PBEsol predicts that Cd2GaTaP4 (Pmm2, orthorhombic) (in the unit cell of Cd2GaTaAs4) (remark: without LO-TO splitting) has a maximum zone-center phonon frequency (no LO-TO splitting) of 364 1/cm. SevenNet-0 (machine-learned potential) gives Ga2AlSb3 (P3m1, trigonal) a C44 of 15.42 GPa, a VRH Poisson's ratio of 0.332, an empirically estimated Vickers hardness of 2.506 GPa, a polycrystalline longitudinal sound velocity of 3.678 km s⁻¹, a transverse acoustic velocity vT in polycrystalline form of 1.844 km s⁻¹ and a Debye temperature from elastic wave velocities of 197.8 K. r2SCAN+D3(BJ) predicts that Ga2S2Te (I41md, tetragonal) has a ρ_calc of 4.346 g cm⁻³, an average nearest-neighbour interatomic distance of 2.341 Å, a lattice parameter a of 7.073 Å, a cell length c of 10.12 Å and an average nearest-neighbor distance at the 2-coordinate Ga site of 2.313 Å. MACE-MPA-0 (machine-learned potential) gives MnMoGe2 (P21, monoclinic) (under biaxial strain of +2% in the (001) plane) an E_strain of 8.110 meV/atom and a mean biaxial stress (tension positive) of 4.204 GPa. SevenNet-l3i5 (machine-learned potential) predicts that TlIn2P3 (P3m1) (remark: without LO-TO splitting) has a maximum zone-center phonon frequency (no LO-TO splitting) of 327 1/cm. PBE gives YAl2BSb4 (P3m1, trigonal) a ρ_calc of 4.491 g cm⁻³, an average nearest-neighbour interatomic distance of 2.589 Å, a lattice parameter a of 4.258 Å, a cell length c of 15.09 Å and an average nearest-neighbor distance at the 4-coordinate Y site of 2.965 Å. PBE+D4 predicts that Sr2CuO2Br2 (I4/mmm) (+1.2% biaxial strain in the (100) plane) has a DOS within ~0.2 eV of EF of 0.135 states/eV per atom, an E_strain of 1.393 meV/atom and a mean biaxial stress (tension positive) of 0.918 GPa. PET-OMat-S (machine-learned potential) gives Mn6AuAlC2 (P4/mmm) a shear modulus (VRH average) of 76.14 GPa, a Young's modulus E in the Hill approximation of 195.1 GPa, a C11 of 266.5 GPa, a C12 of 73.12 GPa, a C13 of 91.58 GPa and a C33 of 295.5 GPa. HSE06@PBE gives BaCl2 (Pnma, orthorhombic) (under biaxial strain of -3.6% in the (001) plane) a computed energy gap of 6.01 eV. PBE predicts that GaAl3P2As2 (Pm, monoclinic) (under biaxial strain of +1% in the (001) plane) has a maximum first-shell P–neighbour separation r_max of 2.430 Å and a strain along the (001) plane normal of -0.542 %. r2SCAN predicts that LuAl2GaO6 (R3, rhombohedral) has a ρ_calc of 6.591 g cm⁻³, an average nearest-neighbour interatomic distance of 1.918 Å, a lattice parameter a of 5.030 Å, a cell length c of 13.62 Å and an average nearest-neighbor distance at the 6-coordinate Lu site of 2.230 Å. PBE gives Sn2GeSiO8 (Pm) (+1% biaxial strain in the (001) plane) a lattice parameter a of 4.600 Å, a b lattice parameter of 3.072 Å, a cell length c of 9.161 Å, a ρ_calc of 5.981 g cm⁻³, an average nearest-neighbour interatomic distance of 1.921 Å and a shortest Si–X distance (X in the first shell) of 1.769 Å. PET-OMat-S+D3(BJ) (machine-learned potential) gives InAs (uniaxial [111] strain of -1.5%) an E_strain of 1.761 meV/atom and a uniaxial normal stress (compression negative) of -1.288 GPa. PBE gives CdGa2S2Se2 (C2) (on the lattice of ZnGa2S2Se2) a computed Eg (direct) of 1.763 eV. PBE+U predicts that V3AgO6 (P2, monoclinic) has a net spin moment of 0.40 μB per atom. SevenNet-0 (machine-learned potential) gives HfTaCSi (R3m, rhombohedral) a C44 of 88.28 GPa, a VRH Poisson's ratio of 0.324, a polycrystalline longitudinal sound velocity of 4.878 km s⁻¹, a transverse acoustic velocity vT in polycrystalline form of 2.489 km s⁻¹ and a Debye temperature from elastic wave velocities of 338.0 K. PBE predicts that ordered Sn0.25Ge0.75O2 (C2/m, monoclinic) (under biaxial strain of +0.5% in the (001) plane) has a lattice parameter a of 9.146 Å, a b lattice parameter of 6.033 Å, a cell length c of 4.558 Å, a ρ_calc of 6.135 g cm⁻³, an average nearest-neighbour interatomic distance of 1.929 Å and a shortest O–X distance (X in the first shell) of 1.901 Å. PBE gives Mn2FeCo (Pmmm) (+1.5% biaxial strain in the (001) plane, other dimensions held) a DOS within ~0.2 eV of EF of 1.225 states/eV per atom, a mean Fermi velocity ⟨vF⟩ of 2.199 10⁵ m/s, a spin polarization around the Fermi energy of 52.27 % and a maximum local spin moment of 2.302 μB. r2SCAN gives Ba3ZrSn2O9 (Pmm2, orthorhombic) (in the unit cell of Ba3ZrTi2O9) a conduction-band effective mass of 0.30 m0. HSE03 predicts that Th2N2Se (I4/mmm, tetragonal) (in the unit cell of Th2N2Te) has a computed Eg (direct) of 2.542 eV. PBEsol gives In2Al2S5O (C2, monoclinic) (uniaxial [100] strain of -1%) a directional harmonic mean hole mass ⟨1/mh*⟩⁻¹ of 0.513 m0, an E_strain of 0.553 meV/atom and a uniaxial normal stress (compression negative) of -1.010 GPa. PBE+D3(BJ) gives WMoS2Se2 (P-6m2, hexagonal) (under biaxial strain of -4.5% in the (0001) plane) a wavenumber of the lowest-lying optical phonon at the Brillouin zone centre (negative if imaginary) of 32.44 1/cm, a direction-averaged optical dielectric constant of 13.53 and a directionally averaged long-wavelength refractive index of 3.678. PBE predicts that Na6CrP4 (P63mc, hexagonal) has a computed k-mesh bandgap (can be wider than the actual bandgap, values under 0.1 eV given as 0) of 0.48 eV. LDA gives TaCo7 (P4/mmm, tetragonal) (in the unit cell of MnCo7) a net spin moment of 0.76 μB per atom. PBE predicts that CaNb2O6 (Fm-3m) (remark: doubtful) has a C11 of 417.6 GPa and a directional harmonic mean hole mass ⟨1/mh*⟩⁻¹ of 1.513 m0. LDA gives ordered In0.5Al0.5Sb (P-4m2, tetragonal) ((001) plane strained biaxially by -2.25%, remaining dimensions unchanged) an E_strain of 12.02 meV/atom and a mean biaxial stress (tension positive) of -2.877 GPa. PBE predicts that SnGeCO (R3m, rhombohedral) (remark: doubtful: the gap is so narrow that the bands may be inverted) has a directional harmonic mean hole mass ⟨1/mh*⟩⁻¹ of 0.581 m0. LDA predicts that Y3In2Ga3 (P-6m2, hexagonal) has a DOS within ~0.2 eV of EF of 0.882 states/eV per atom. PET-MAD-S 1.6 (machine-learned potential) gives CsCl-type YZn (under biaxial strain of -1% in the (111) plane) an atomic volume of 22.4 Å³ per atom. Measurements on unstrained YZn (Pm-3m) find a volume of 22.90 Å³/atom (diffraction). PET-OMat-S (machine-learned potential) gives RuNiGeSi (P21, monoclinic) (uniaxial [010] strain of +1%) an atomic volume of 13.0 Å³ per atom. PBE gives Li2PbTiO4 (I-4m2) (at 2 GPa) (remark: doubtful) a conduction-band effective mass of 0.82 m0. LDA gives NbW2MoS8 (Pmm2) (+2% biaxial strain in the (010) plane, other dimensions held) a DOS within ~0.4 eV of EF of 0.224 states/eV per atom.